compound, space group, functional, cell volume per atom [Å³ per atom], measured
calcium molybdenum oxide, "I4_1/amd, no. 141", r2SCAN+rVV10, 14.7, CaMoO4 (I41/a): volume 12.98 Å³/atom (diffraction)
PdTiHf, "P4/mmm, no. 123", PET-OMat-S (machine-learned potential), 17.9, -
InAl3Ga12Sr2Ba2, "I4mm, no. 107", PET-OMat-S (machine-learned potential), 23.2, -
HfGe, "Fm-3m, no. 225", r²SCAN, 19.8, -
Sb2ScBiSe3Te3, "Pm, no. 6", PET-OMAD-S+D3(BJ) (machine-learned potential), 27.0, -
Pt2Ni, I4/mmm, MACE-MPA-0 (machine-learned potential), 14.2, -
Al8Rh5CoMn2, "I4/mmm, no. 139", MACE-MPA-0 (machine-learned potential), 13.2, -
Y3GaS6, Cmc21, GGA-PBEsol, 22.1, -